{"formula": "tetragonal intermetallic ReSn4", "sg": "I4/mmm, #139", "xc": "optPBE-vdW", "calculated band gap [eV]": 0.00}
{"formula": "rhombohedral In3Al2P4Sb", "sg": "R3m, #160", "xc": "optB86b-vdW", "calculated band gap [eV]": 0.00}
{"formula": "InGaO3 II", "case": "-2.25% uniaxial strain along [11-20]", "xc": "hybrid DFT (HSE06)", "calculated band gap [eV]": 3.32, "measured": "unstrained InGaO3 (β-Ga2O3 type, C2/m): band gap 3.3 eV (approximate)"}
{"formula": "tetragonal intermetallic Zr2Pt2GaBi", "sg": "I-42d, #122", "xc": "hybrid DFT (HSE06)", "calculated band gap [eV]": 1.25}
{"formula": "monoclinic NbOCl2Br", "sg": "C2/m, #12", "case": "at 2 GPa", "xc": "DD-r2SCANH", "calculated band gap [eV]": 3.74}
{"formula": "PtSe", "sg": "P42/mmc", "case": "on the lattice of PtS", "xc": "vdW-DF3-opt1", "calculated band gap [eV]": 0.33}
{"formula": "Mn3Ge4S3Se4", "sg": "R3m", "xc": "DFT (r2SCAN)", "remark": "not the ground state", "calculated band gap [eV]": 0.38}
{"formula": "rhombohedral intermetallic Ru2CoAl4", "sg": "R-3m, #166", "xc": "DFT-PBEsol", "calculated band gap [eV]": 0.00}
{"formula": "tetragonal intermetallic Pt2CuIn", "sg": "I4/mmm, #139", "xc": "DFT (LDA)", "calculated band gap [eV]": 0.00}
{"formula": "monoclinic BaScAuTe3 (barium scandium gold telluride)", "sg": "P21/m, #11", "xc": "hybrid DFT (HSE06)", "calculated band gap [eV]": 0.68}
{"formula": "orthorhombic Sr2Cd2In6O12Te", "sg": "Fmm2, #42", "xc": "hybrid DFT (HSE06)", "calculated band gap [eV]": 1.92}
{"formula": "alpha-sodium disulfide", "xc": "hybrid DFT (HSE06)", "calculated band gap [eV]": 2.01}
{"formula": "monoclinic Sr5MgS6 (strontium magnesium sulfide)", "sg": "C2/m, #12", "case": "+1.2% uniaxial strain along [010]", "xc": "hybrid DFT (HSE06)", "calculated band gap [eV]": 3.51}
{"formula": "rhombohedral Ca2LaTaO6 (calcium lanthanum tantalum oxide)", "sg": "R-3, #148", "xc": "r2SCAN+SOC", "calculated band gap [eV]": 4.29}
{"formula": "chalcopyrite copper aluminum ditelluride", "xc": "HSEsol", "calculated band gap [eV]": 2.10, "measured": "band gap 2.06 eV"}
{"formula": "rhombohedral CdCN2 (cadmium cyanamide)", "sg": "R-3m, #166", "case": "+1% biaxial strain in the (0001) plane", "xc": "MN12-SX", "calculated band gap [eV]": 3.20}
{"formula": "cubic intermetallic Sc2PtPd", "sg": "Fm-3m, #225", "xc": "PBEsol+DMFT", "calculated band gap [eV]": 0.00}
{"formula": "Li3TlI4", "sg": "Cmmm", "xc": "DD-r2SCANH", "calculated band gap [eV]": 4.18}
{"formula": "tetragonal intermetallic Fe4Ga3", "sg": "I4/mmm, #139", "xc": "DFT-PBEsol", "calculated band gap [eV]": 0.00}
{"formula": "cubic ordered Mg0.75Zn0.25O", "sg": "Pm-3m, #221", "case": "at 15 GPa", "xc": "DFT (r2SCAN)", "calculated band gap [eV]": 3.46}
{"formula": "chalcopyrite magnesium silicon arsenide", "sg": "I-42d, #122", "case": "-1.5% biaxial strain in the (001) plane", "xc": "B3PW91", "calculated band gap [eV]": 2.43, "measured": "unstrained MgSiAs2 (I-42d): band gap 1.83 eV"}
{"formula": "Hf2WAl3", "sg": "R-3m", "case": "-1.5% uniaxial strain along [0001]", "xc": "AM05", "calculated band gap [eV]": 0.00}
{"formula": "Cd3AlGa2Sb3Te3", "sg": "Cm", "xc": "r2SCANh", "calculated band gap [eV]": 1.09}
{"formula": "cubic K2LiAlH6", "case": "at 3 GPa", "xc": "M06-2X", "calculated band gap [eV]": 6.19}